Computed values

DFT-PBEsol gives Zn5Se4Te [I-4m2] ((100) in-plane biaxial strain of +2%, no out-of-plane cell relaxation) an elastic strain energy of 8.068 meV atom⁻¹ and an average in-plane normal stress (+ tensile, − compressive) of 2.644 GPa.
HSE06+BSE predicts that AlNbO4 [I41md] has a ground-state direct-exciton binding energy of 0.633 eV and a n(589 nm) with excitonic effects of 2.294.
DFT-PBEsol predicts that Fe4Cu5 [I4/mmm] has an E_form of 0.14 eV per atom.
SCAN+rVV10 predicts that Cu2ZnSiS2Te2 [C2] has a calculated direct band gap of 1.072 eV.
DFT-HSE06 gives MgGeAs2O8 [C2/m] a calculated Eg of 3.96 eV.
MACE-MPA-0+D3(BJ) (machine-learned potential) gives Mo2SSe2Te [R3m] ((0001) in-plane biaxial strain of +2.4%, no out-of-plane cell relaxation) an elastic strain energy of 14.23 meV atom⁻¹ and an average in-plane normal stress (+ tensile, − compressive) of 4.503 GPa.
DFT-HSE06 gives Sn3Ge2Si3 [P3m1] a calculated Eg of 0.00 eV.
MS2 gives Sr2InRh3O8 [R3m] (remark: doubtful: it includes the strain energy of another functional's geometry) an E_form of -1.56 eV per atom.
DFT-PBEsol gives Al3PAsSb [Cm] a bulk modulus B of 69 GPa.
DFT-r2SCAN predicts that La2CoSn [R3m] (-0.8% (11-20) biaxial strain) has a lattice strain perpendicular to the (11-20) planes of 0.685 %.
DFT (LDA) predicts that VMoNbS6 [Cm] has an average volume per atom of 16.7 A^3/atom.
HSE06+D3 gives IrSF [P3m1] (6 GPa) a lowest zone-centre optic mode frequency (negative when imaginary) of 283.9 cm^-1.
PET-OMat-S (machine-learned potential) predicts that NbTiGe2 [P2/m] has a VRH shear modulus G of 46.08 GPa, a VRH Young's modulus of 123.5 GPa, a ν (Hill average) of 0.340, a polycrystalline P-wave velocity of 5.177 km/s, a polycrystalline transverse sound velocity of 2.548 km/s and a Debye temperature from elastic constants of 333.0 K.
DFT-HSE06 predicts that Ir5Pt [Cmmm] (-1% (001) biaxial strain) has a lowest zone-centre optic mode frequency (negative when imaginary) of 116.1 cm^-1.
MS-PBEl predicts that zinc-blende ZnS [F-43m] (+0.5% biaxial strain in the (111) plane) (remark: doubtful: the pseudopotential, basis or grid may have caused an error) has an elastic strain energy of 0.552 meV atom⁻¹ and an average in-plane normal stress (+ tensile, − compressive) of 0.908 GPa.
GFN1-xTB (tight binding) gives hcp Ru [P63/mmc] (-1% uniaxial deformation along [1-100]) an average volume per atom of 14.0 A^3/atom. When unstrained Ru (P63/mmc) is measured, the volume is 13.55 Å³/atom (diffraction).
SG4 predicts that NaScTi2O6 [R3] has an average high-frequency dielectric constant of 5.666, an isotropically averaged refractive index n(λ → ∞) of 2.380 and a ne − no of -0.152.
DFT-HSE06 gives Ti6PtSn2 [P-62m] an average volume per atom of 17.8 A^3/atom.
DFT-r2SCAN gives Ga3N2As [P3m1] ((10-10) in-plane biaxial strain of +2%, no out-of-plane cell relaxation) (remark: without LO-TO splitting) a highest phonon wavenumber at q = 0 (without LO–TO splitting) of 625 cm^-1.
DFT-r2SCAN predicts that YZn2Ge [P4/mmm] (+0.8% (001) biaxial strain) has a lowest zone-centre optic mode frequency (negative when imaginary) of 50.16 cm^-1.
mBEEF gives MoSnS4 [I-4] an average volume per atom of 31.2 A^3/atom.
HSE06+D3(BJ) gives N [C2/c] (remark: doubtful: it relaxed to a cell whose proportions differ from the given one's by over 8%) a lowest zone-centre optic mode frequency (negative when imaginary) of 30.80 cm^-1.
DFT (LDA) gives TiMo5Pt2 [P-4m2] an average DOS within approximately ±0.2 eV of the Fermi level of 1.119 states/eV per atom.
r²SCAN+D3(BJ)-ATM gives Ca2Zr3O8 [C2/m] (remark: doubtful: it includes the strain energy of another functional's geometry) an E_form of -3.60 eV per atom.
AM05 gives InAl4PAs4 [Imm2] an E_form of -0.37 eV per atom.
TM gives Fe9ZnCd2 [Cmmm] (remark: doubtful: it includes the strain energy of another functional's geometry) an E_form of 0.32 eV per atom.
DFT-r2SCAN gives HfTa2W3C6 [P4mm] an E_form of -0.32 eV per atom.
mBEEF predicts that ZrInSn [Cmcm] has an average DOS within approximately ±0.2 eV of the Fermi level of 0.483 states/eV per atom.
SevenNet-0 (machine-learned potential) predicts that K2FCl [R-3m] (remark: without LO-TO splitting) has a highest phonon wavenumber at q = 0 (without LO–TO splitting) of 181 cm^-1.
DFT-r2SCAN predicts that Au4In2Sn3BiSb2 [I-42m] has an average DOS within approximately ±0.4 eV of the Fermi level of 0.408 states/eV per atom.
DFT-r2SCAN gives ScCuGa2 [R-3m] an average volume per atom of 16.8 A^3/atom.
DFT-r2SCAN gives VNbW2C2 [Pm] an average nearest-neighbor distance at the 3-coordinate V site of 2.050 angstrom.